Calculated properties

Calculations on ordered VSnS₃.₅Se₀.₅ (space group P3m1, no. 156) (-2% uniaxial deformation along [112̄0]) with PET-OMat-S+D3(BJ) (machine-learned potential) yield a volume of 19.9 Å³/atom.

With DFT (PBE), we obtain for ordered W₀.₅Mo₀.₅S₂ (space group P6̄m2, no. 187) (+2% uniaxial deformation along [11̄00]) a computed smallest direct gap of 1.455 eV. In the lab, unstrained W0.5Mo0.5S2 (alloy, 2H, P63/mmc) shows a smallest direct gap of 1.94 eV (80 K, reflectance spectroscopy).

Calculations on ClZr (space group P6₃mc, no. 186) with PBE+D3(BJ) yield a density of 5.230 g/cm³, a mean distance to the nearest neighbour of 2.588 Å, a lattice constant a of 3.226 Å, a lattice constant c of 8.925 Å and a shortest distance from Zr to another atom of 2.588 Å.

Calculations on AlDy₁₂Mn₆ (space group Im3̄, no. 204) with DFT (PBE) yield a lattice constant a of 9.683 Å.

With rev-vdW-DF2, we obtain for AlAsBN (space group P3m1, no. 156) a formation energy of 0.03 eV/atom.

Calculations on D023 Al₃Zr ((001)-plane biaxial strain: +1.5%) with DFT (PBE) yield a computed band gap of 0.00 eV. Experimentally, unstrained Al3Zr (tetragonal, I4/mmm) has a band gap of 0 eV (a metal, no gap).

Calculations on tetragonal BaO₃Ti (space group P4mm, no. 99) with DFT (PBEsol) yield a computed band gap of 1.78 eV. Experiment gives it a band gap of 3.3 eV (perovskite, approximate).

Calculations on GeSiTiW (space group Pmm2, no. 25) with LDA+SOC yield a density of states within about 0.2 eV of the Fermi level of 0.425 states/eV per atom.

With GLLB-SC, we obtain for Ga3AlO6 (space group Cm) (-0.5% biaxial strain in the (100) plane) a mean electron effective mass of 0.32 m_e.

With DFT (PBEsol), we obtain for ordered Ba₀.₅Sr₀.₅Ti₀.₅Hf₀.₅O₃ (space group I4̄, no. 82) (+2% equibiaxial strain in (110), other strain components zero) a mean distance to the nearest neighbour of 2.152 Å, a shortest distance from Ti to its first shell of neighbours of 1.961 Å and a longest distance from Ti to its first shell of neighbours of 2.059 Å.

With MACE-MPA-0 (machine-learned potential), we obtain for BeCuO2 (space group I-42d) a shear modulus (Hill average) of 52.00 GPa, a Young's modulus (Hill average) of 139.8 GPa, an elastic constant C11 of 220.6 GPa, an elastic constant C12 of 155.0 GPa, an elastic constant C13 of 126.6 GPa and an elastic constant C33 of 148.7 GPa.

With DFT (PBEsol), we obtain for BNi (space group Pnma, no. 62) a computed band gap of 0.00 eV. In the lab, BNi (Cmcm) shows a band gap of 0 eV (metallic, no gap).

With DFT (PBEsol), we obtain for HfO₄V (space group Pmc2₁, no. 26) a density of 4.680 g/cm³, a mean distance to the nearest neighbour of 1.864 Å, a lattice constant a of 3.844 Å, a lattice constant b of 9.164 Å, a lattice constant c of 5.912 Å and a mean distance from the Hf site to its 5 nearest neighbours of 2.007 Å.

With PBE+D3(BJ), we obtain for BaSSe (space group Cc, no. 9) a volume of 31.5 Å³/atom.

With r2SCAN meta-GGA, we obtain for GaGe₂Si (space group P2, no. 3) a density of states within about 0.2 eV of the Fermi level of 0.329 states/eV per atom and a mean Fermi velocity of 11.26 10⁵ m/s.

Calculations on Ba₂BiIrO₆ (space group Fm3̄m, no. 225) with SevenNet-0 (machine-learned potential) yield a volume of 15.9 Å³/atom.

Calculations on S₂Ti (space group P3̄m1, no. 164) with LDA (VWN) yield a density of states within about 0.2 eV of the Fermi level of 0.210 states/eV per atom and a mean Fermi velocity of 3.591 10⁵ m/s.

With DFT-LDA, we obtain for Cu4In3GaO8 (space group P2/m) a mean electron effective mass of 0.44 m_e.

Calculations on CeTi (space group R-3m) with DFT (PBE) yield a computed band gap of 0.00 eV.

Calculations on B₄GaN₅ (space group R3m, no. 160) (+2% equibiaxial strain in (101̄0), other strain components zero) with r²SCAN+rVV10 (remark: doubtful) yield a mean electron effective mass of 0.50 m_e.

Calculations on CrPtTe₄ (space group P2/m, no. 10) with rev-vdW-DF2 yield a density of states within about 0.2 eV of the Fermi level of 0.386 states/eV per atom, a spin polarisation near the Fermi level of 18.88 % and a largest spin moment on one atom of 2.813 μB.

With DFT (PBEsol), we obtain for fluorite-type Al₂Cu a density of states within about 0.2 eV of the Fermi level of 0.276 states/eV per atom and a mean Fermi velocity of 11.48 10⁵ m/s.

With DFT (PBEsol), we obtain for Al₃N₈V₃ (space group Pm, no. 6) ((100)-plane biaxial strain: +0.5%) an energy relative to the unstrained cell of 0.482 meV/atom and a mean in-plane stress, positive in tension of 1.353 GPa.

Calculations on CrTaTe₄ (space group P2/m, no. 10) (magnetic moments reversed on every other (010) plane) with rev-vdW-DF2 yield a density of 7.710 g/cm³ and a mean distance to the nearest neighbour of 2.727 Å.

Calculations on Nb4NiSi (space group P4/mcc) with DFT-LDA yield a density of states within about 0.4 eV of the Fermi level of 0.895 states/eV per atom.

With DFT-LDA, we obtain for SiGe3 (space group P3m1) (remark: doubtful: the gap is so narrow that the bands may be inverted) a hole mass (harmonic mean over directions) of 0.094 m_e.

With DFT (PBE), we obtain for a free-standing 2D crystal of ordered In₀.₅Ga₀.₅O (remark: doubtful) an electron affinity of 6.56 eV.

Calculations on ordered Ba₀.₅Ca₀.₅MgZn (space group Amm2, no. 38) ((100)-plane biaxial strain: +2%) with DFT (PBE) yield a longest distance from Mg to its first shell of neighbours of 3.675 Å and a strain normal to the (100) plane of -1.621 %.

Calculations on Co₃Fe₄Mn (space group Cmm2, no. 35) ((001)-plane biaxial strain: -0.75%) with MACE-MPA-0 (machine-learned potential) yield a volume of 11.4 Å³/atom.

With r2SCAN meta-GGA, we obtain for cubic Y2O3 (space group Ia-3) (remark: doubtful: two programs disagree under PBEsol) a hole mass (harmonic mean over directions) of 2.669 m_e.

Calculations on ordered In₀.₅Al₀.₅Sb (space group P3m1, no. 156) (uniaxial ε_[112̄0] = +1.5%, ε_⊥ = 0) with DFT (PBEsol) yield a computed smallest direct gap of 0.299 eV.

Calculations on PtNiGeSi (space group Pmn21) (+0.75% biaxial strain in the (100) plane) with MACE-MPA-0 (machine-learned potential) yield a volume of 14.7 Å³/atom.